DFT results

Crystal, Space group, Case, Method, Remark, Result, observed
Zn2CdS3, "I-4m2, tetragonal", -, GGA-PBE, -, length of lattice vector a 3.941 Å; c 16.95 Å; crystallographic density Dx 4.282 g/cm^3; avg. NN distance rNN 2.397 Å; shortest interatomic distance 2.368 Å, -
rock-salt PbTe, Fm-3m, "(110) surface, 11.5 Å film", vdW-DF2, -, theoretical smallest valence-to-conduction band gap at the same k-point 0.383 eV, "bulk PbTe (rocksalt, Fm-3m): smallest direct gap = 0.32 eV (300 K, direct)"
In2Sc3N5, -, "(100) surface slab, about 9 Å thick ({211} on the underlying cubic axes), with Y for the outermost Sc", GGA-PBEsol, -, vacuum work function 3.2 eV, -
FeB-type TiSi, Pnma, "(001) surface, 5.0 Å film", GGA-PBE, -, specific surface energy 2.4 J m⁻², -
AlGaIn2S6, "R3, rhombohedral", -, GGA-PBEsol, doubtful, theoretical maximum gap around the Fermi energy 1.067 eV; theoretical gap between the highest occupied and lowest unoccupied levels 1.067 eV, -
antiferroelectric orthorhombic lead hafnate, -, -, GGA-PBEsol, -, length of lattice vector a 5.839 Å; lattice parameter b 11.70 Å; c 8.151 Å, "a = 5.84, b = 11.7, c = 8.19 Å (single crystal, 295 K, single-crystal X-ray diffraction, on the paper's own axes)"
Sn4Pd, "Ccce, orthorhombic", -, GGA-PBEsol, -, cell volume per atom 24 Å³/atom, volume = 23.55 Å³/atom (diffraction)
H2P2ZrO6, "P-3m1, trigonal", "ultrathin sheet, 1 layer", PBE+D3(BJ), -, theoretical electronic band gap 4.3 eV, -
ScLiTe4, "P21/c, monoclinic", "antimony substitutional on tellurium (SbTe) (next to 1 Li, 2 Sc and 1 Te), 1 in 16", GGA-PBE, "doubtful: the moment doesn't fit the electron count, so bands are partly filled on this k-mesh", total magnetic moment per cell 0.554 μ_B; max. atomic spin moment ms 0.302 μ_B, -
(001)-oriented TiZr2C3 surface, "Immm, orthorhombic", 9.7 Å film, GGA-PBE, -, electronic DOS in a window of about ±0.2 eV centered on the Fermi energy 0.240 states/eV per atom, -
(110)-oriented rutile titanium dioxide surface, "P42/mnm, tetragonal", 9.6 Å film, PW91, -, ionization energy 7.3 eV, ionisation energy = 8.2 eV ((110) face)
rock-salt scandium phosphide, -, -, vdW-DF-cx, -, electronic DOS in a window of about ±0.2 eV centered on the Fermi energy 0.129 states/eV per atom, -
(010)-oriented alpha-zirconium monosilicide surface, -, 9.4 Å film, PW91, doubtful: it includes the strain energy of another functional's geometry, specific surface energy 1.8 J m⁻², -
zinc-blende SiGe, F-43m, "neutral Si vacancy, 32-atom cell, Ge-rich", GGA-PBEsol, -, formation energy 2.9 eV, -
(0001)-oriented A-cerium(III) oxide surface, -, 17.8 Å film, GGA-PBEsol, -, specific surface energy 0.8 J m⁻², -
(110)-oriented AlNaAsI surface, "Fmmm, orthorhombic", 11.7 Å film, GGA-PBE, -, electron affinity 3.7 eV, -
Ga3As2Sb, I-4m2, "(100) surface, 4.1 Å film", GGA-PBE, doubtful: it includes the strain energy of another functional's geometry, specific surface energy 0.4 J m⁻², -
MoW2, -, "(001) surface slab, about 14 Å thick, with Ru for the outermost W", GGA-PBEsol, -, avg. NN distance rNN 2.631 Å; thickness between the outermost atoms 11.92 Å; nearest-neighbor distance between a substituted site and the rest of the film 2.523 Å, -
rhombohedral bismuth selenide, "R-3m, rhombohedral", "ultrathin sheet, 1 layer", LDA, -, theoretical smallest valence-to-conduction band gap at the same k-point 1.217 eV, "Bi2Se3 (tetradymite-type layered, R-3m): optical gap = 0.63 eV (few layers, film, 3 layers, optical absorption)"
NiSO, R3m, "sheet, 1 layer", PBE+D2, doubtful: it includes the strain energy of another functional's geometry, formation energy per atom -0.3 eV/atom, -
half-Heusler BiNiY, -, "neutral nickel-on-yttrium antisite defect (NiY), 24-atom cell", GGA-PBEsol, "doubtful: the moment doesn't fit the electron count, so bands are partly filled on this k-mesh", theoretical gap between the highest occupied and lowest unoccupied levels 0.000 eV, -
AlGaZn3N4, "Cc, monoclinic", -, SCAN, -, electron effective mass 0.24 m_0, -
Sn3ZrSe8, "P-3m1, trigonal", "ultrathin sheet, 2 layers", LDA, -, ionization energy 6.2 eV, -
(010)-oriented Sc2BiN3 surface, "Immm, orthorhombic", 7.2 Å film, GGA-PBE, -, ionization energy 3.5 eV, -
Sn3HfSe6S2, -, ultrathin sheet, GGA-PBE, -, ionization energy 6.1 eV, -
(010)-oriented B5N2P3 surface, "Imm2, orthorhombic", 22.2 Å film, GGA-PBE, -, vacuum work function 5.2 eV, -
MgO, -, "(10-10) film, about 12 Å thick, with Ni for the outermost Mg", r²SCAN, -, theoretical electronic band gap 0.0 eV, -
(110)-oriented Ni2CoFe surface, "Pmm2, orthorhombic", 8.1 Å film, r²SCAN, doubtful: it includes the strain energy of another functional's geometry, specific surface energy 2.1 J m⁻², -
(001)-oriented rock-salt zinc oxide surface, -, 8.5 Å film, GGA-PBEsol, -, avg. NN distance rNN 2.123 Å; z_max − z_min of the slab's atomic positions 6.443 Å; shortest interatomic distance 2.108 Å, -
cobalt, "Fm-3m, cubic", -, RPBE, -, cell volume per atom 11 Å³/atom, volume = 11.13 Å³/atom (diffraction)
AgSbI4, "P3m1, trigonal", -, PBEsol+D3(BJ), "doubtful: the average over energy may be far from the value at the Fermi level itself, and can even change the other way", electronic DOS in a window of about ±0.4 eV centered on the Fermi energy 0.435 states/eV per atom, -
MoZrS4, "Pmma, orthorhombic", -, rSCAN, -, electronic DOS in a window of about ±0.4 eV centered on the Fermi energy 0.502 states/eV per atom, -